Within r²SCAN, CdRh2S4 (Fd-3m) is found to have a density of 5.59 g/cm³, an energy above competing phases of -8 meV/atom and a cohesive energy of 4.07 eV/atom. cubic Nb2WTc intermetallic (Fm-3m) was studied in r²SCAN+rVV10, where its formation energy equals -0.2 eV/atom. Si: silicon with 3 As added and 2 Si removed, in charge state +2, structure 1c9b72 was studied in r²SCAN, where its energy from the start equals -0.90 eV. Within GGA-PBE, rock-salt ScSb (Fm-3m) is found to have a volume of 26 Å³/atom. Experiment gives it a volume of 25.05 Å³/atom (diffraction). BeAl2Te4 (I-42m) was studied in HSE06+D3, where its magnetic moment equals 0.0 μB/atom. rhombohedral La2LuScO6 (lanthanum lutetium scandium oxide) (R3) was studied in r²SCAN, where its density equals 6.61 g/cm³, its energy above competing phases equals 111 meV/atom and its cohesive energy equals 7.02 eV/atom. Within HSE06+D3, trigonal CuScSe2 (copper scandium selenide) (P3m1) is found to have a volume of 20 Å³/atom. Within r²SCAN, the (0001) face of rhombohedral Ba4Pd11Cd2 intermetallic (R-3m) is found to have a surface energy of 0.3 J/m2. threefold-coordinated oxygen vacancy adjacent to Zr and Sc in HfO2 at Δμ(O) = −2 eV was studied in VASP (HSE06 single points, Freysoldt), where its depth of the first electron equals 1.74 eV, its relaxation energy of the first electron equals 1.20 eV and its binding energy equals 0.963 eV. Within RPBE, the (211) face of B2 nickel monoaluminide is found to have an adsorption energy of CO by RPBE of -1.28 eV. tetragonal HfNi2Ge2 (hafnium nickel germanide) (I4/mmm) was studied in r²SCAN, where its formation energy equals -0.5 eV/atom. tetragonal Sr2MnIrGe2 (strontium manganese iridium germanide) (P-4m2) was studied in r²SCAN, where its formation energy equals -0.6 eV/atom. Within r²SCAN+rVV10, orthorhombic LiPaO3 (lithium protactinium oxide) (Immm) is found to have a density of 8.01 g/cm³, an energy above competing phases of 97 meV/atom and a cohesive energy of 6.76 eV/atom. Within r²SCAN, rhombohedral calcium monouranate is found to have a formation energy of -3.5 eV/atom. Measurements on CaUO4 (R-3m) find a formation enthalpy of -2002.3 kJ/mol (298.15 K, solution calorimetry). Within HSE (33% exact exchange) defect energies in mass action, ZnSe, doped with 10^17.33 cm⁻³ Li, grown at 1000 °C with anion share 0.98 is found to have a log10 of the holes per cm³ of 17.22 and a log10 of the compensating charge per cm³ of 15.25. Within VASP (PBEsol with hybrid band edges), Cu2O, doped with 10^17 cm⁻³ Li, grown at 950 °C with anion share 0 is found to have a log10 of the compensating charge per cm³ of 19.06 and a supersaturation of -1.04 eV. Within GGA-PBE, CsSn2 (P-3m1) is found to have a magnetic moment of 0.0 μB/atom. Within the study of a defect in HSE06 (on r²SCAN's structures), interstitial H in YAgTe2 (P3m1) is found to have a defect's donor level by HSE06, below the conduction-band bottom of 1.10 eV, a defect's acceptor level by HSE06, above the valence-band top of 0.68 eV and a defect's deepest level by HSE06, from the nearer band edge of 0.68 eV. the Si(O)(O)–Si(NH)(O) dimer terminated by H3CO on the left and NH2 on the right at a strain of +1.5% was studied in GGA-PBE, where its strain and crowding energy equals 1.50 eV per dimer and its ionisation energy equals 3.10 eV. Within r²SCAN, hexagonal LiAcRh4 intermetallic (P-6m2) is found to have a formation energy of -0.4 eV/atom. The (110) surface of LuAuSn (F-43m) was studied in r²SCAN+rVV10, where its surface energy equals 1.6 J/m2. rhombohedral Ca2P2Se6 (R-3) was studied in PBEsol, at the ground state's structure, where its estimated depth of Ce³⁺'s 5d level below the conduction band equals 0.68 eV. Within GGA-PBE, the (103) surface of BaSc2Ga2 (I4/mmm) is found to have a surface energy of 0.7 J/m2. Within r²SCAN+rVV10, trigonal Cs2TeF6 (P31c) is found to have a formation energy of -2.7 eV/atom.